{"compound": "Ba₂O₆ScTa", "space_group": "No. 123", "system": "ordering with P4/mmm symmetry, 67% of pairs unlike", "method": "MACE-MPA-0+D3(BJ) (machine-learned potential)", "bulk modulus [GPa]": 151}
{"compound": "AgAu₄CuSn₆", "space_group": "No. 156", "method": "PBEsol", "volume [Å³/atom]": 21.8}
{"compound": "Ge₁₅Si", "space_group": "No. 6", "method": "MACE-MPA-0 (machine-learned potential)", "volume [Å³/atom]": 23.3}
{"compound": "Pb₃Si₅", "space_group": "No. 25", "system": "(001)-plane biaxial strain: +2%", "method": "PET-OMat-S (machine-learned potential)", "volume [Å³/atom]": 27.9}
{"compound": "Al₃GaO₆", "space_group": "No. 146", "system": "(0001)-plane biaxial strain: +2%", "method": "PBE+D2", "mean electron mass [m_e]": 0.36}
{"compound": "Ge2Sn2S3Se", "space_group": "Pm", "method": "optB88-vdW", "volume [Å³/atom]": 25.7}
{"compound": "Nb₃Pb₂Ta₃", "space_group": "No. 155", "system": "(0001)-plane biaxial strain: -1.2%", "method": "PBE", "lattice constant a [Å]": 7.596, "lattice constant c [Å]": 9.322, "density [g/cm³]": 13.22, "mean distance to the nearest neighbour [Å]": 2.763, "shortest distance from Pb to its first shell of neighbours [Å]": 2.988, "longest distance from Pb to its first shell of neighbours [Å]": 3.015}
{"compound": "CdIn₂Li₄Pd", "space_group": "No. 160", "method": "PBE", "volume [Å³/atom]": 17.9}
{"compound": "Ca₂NbO₆Ti", "space_group": "No. 123", "method": "LDA", "remark": "doubtful: it includes the strain energy of another functional's geometry", "energy of formation [eV/atom]": -3.37}
{"compound": "H₈In₂Mg", "space_group": "No. 164", "method": "rev-vdW-DF2", "density [g/cm³]": 2.688, "mean distance to the nearest neighbour [Å]": 1.785, "lattice constant a [Å]": 5.529, "lattice constant c [Å]": 6.113, "mean distance from the In site to its 4 nearest neighbours [Å]": 1.779}
{"compound": "Ni3Pb2S2", "space_group": "R-3m", "method": "PBE", "density [g/cm³]": 8.444, "mean distance to the nearest neighbour [Å]": 2.369, "lattice constant a [Å]": 5.690, "lattice constant c [Å]": 13.77, "mean distance from the Pb site to its first shell of neighbours [Å]": 2.879, "experiment": "density = 8.72 g/cm³ (shandite), a = 5.576, c = 13.658 Å (shandite (β), 298 K)"}
{"compound": "C₂TaTi", "space_group": "No. 123", "method": "PBE", "density [g/cm³]": 9.761, "mean distance to the nearest neighbour [Å]": 2.205, "lattice constant a [Å]": 3.123, "lattice constant c [Å]": 4.409, "mean distance from the Ti site to its 6 nearest neighbours [Å]": 2.207}
{"compound": "Ge₃O₈Si", "space_group": "No. 71", "method": "PBE", "energy of formation [eV/atom]": -1.84}
{"compound": "IrPtCuAl3", "space_group": "Pmmm", "method": "PET-OMAD-S (machine-learned potential)", "volume [Å³/atom]": 16.0}
{"compound": "As₂Ga₂InSb", "space_group": "No. 44", "system": "(001)-plane biaxial strain: -2%", "method": "PBEsol", "longest distance from Sb to its first shell of neighbours [Å]": 2.753, "strain normal to the (001) plane [%]": 1.915}
{"compound": "HfNbSe4", "space_group": "P-4m2", "method": "PBE", "volume [Å³/atom]": 22.9}
{"compound": "Ge₂NbO₆Sc", "space_group": "No. 38", "method": "MACE-MPA-0 (machine-learned potential)", "lowest optical phonon at the zone centre (negative if imaginary) [cm⁻¹]": 79.73}
{"compound": "Al₅W₃", "space_group": "No. 47", "method": "r2SCAN", "volume [Å³/atom]": 15.0}
{"compound": "CuN₂RbV", "space_group": "No. 115", "method": "MACE-MPA-0 (machine-learned potential)", "lowest optical phonon at the zone centre (negative if imaginary) [cm⁻¹]": 37.31}
{"compound": "Na3AlF6", "space_group": "Fm-3m", "method": "r2SCAN", "mean electron mass [m_e]": 0.58}
{"compound": "ClPW", "system": "2D sheet, biaxially strained in plane by +2%", "method": "PBEsol", "mean distance to the nearest neighbour [Å]": 2.460, "height between the outermost atoms [Å]": 3.293, "shortest distance from Cl to its first shell of neighbours [Å]": 2.476, "longest distance from Cl to its first shell of neighbours [Å]": 2.476}
{"compound": "O₅SnW", "space_group": "No. 107", "method": "PBE", "volume [Å³/atom]": 19.0}
{"compound": "cubic F₂Sr", "space_group": "No. 225", "system": "+1.6% (110) biaxial strain, out-of-plane dimension fixed", "method": "PBE+D3(BJ)", "mean electron mass [m_e]": 0.51}
{"compound": "Cu₂TaZr", "space_group": "No. 99", "system": "(001)-plane biaxial strain: +1%", "method": "EAM (force field)", "volume [Å³/atom]": 15.4}
{"compound": "SSeW", "system": "2D sheet, biaxially strained in plane by +0.8%", "method": "PW91", "mean electron mass [m_e]": 0.33}
{"compound": "AlMo₃Nb₃Pt", "space_group": "No. 25", "system": "-3% strain applied along the [100] axis", "method": "PET-MAD-S 1.6 (machine-learned potential)", "volume [Å³/atom]": 16.0}
{"compound": "GeMgN₂", "space_group": "No. 166", "method": "PBE", "lowest optical phonon at the zone centre (negative if imaginary) [cm⁻¹]": 215.4}
{"compound": "AlIn₂N₃", "space_group": "No. 12", "method": "PET-OMAD-S (machine-learned potential)", "remark": "doubtful: it includes the strain energy of another functional's geometry", "energy of formation [eV/atom]": 0.04}
{"compound": "Li2CoCl4", "space_group": "Cmmm", "system": "+0.5% uniaxial strain along [010]", "method": "PBE", "largest spin moment on one atom [μB]": 2.444, "experiment": "Li2CoCl4 (Cmmm): ordered moment = 2.19 μB (for Co, in a crystal that orders only below 7 K, at 3.5 K, by neutron diffraction, on a powder)"}
{"compound": "HfO₆Pb₂Ti", "space_group": "No. 160", "system": "(112̄0)-plane biaxial strain: +0.5%", "method": "PBEsol", "energy relative to the unstrained cell [meV/atom]": 0.378, "mean in-plane stress, positive in tension [GPa]": 1.177}
{"compound": "O₄SnZn₂", "space_group": "No. 55", "system": "+1% (001) biaxial strain, out-of-plane dimension fixed", "method": "PBE", "remark": "doubtful", "hole mass (harmonic mean over directions) [m_e]": 5.308}
{"compound": "karelianite (O₃V₂)", "system": "at p = 2 GPa", "method": "BLYP", "largest spin moment on one atom [μB]": 1.035, "experiment": "O3V2 (R-3c) at ambient pressure: ordered moment = 1.2 μB (for V)"}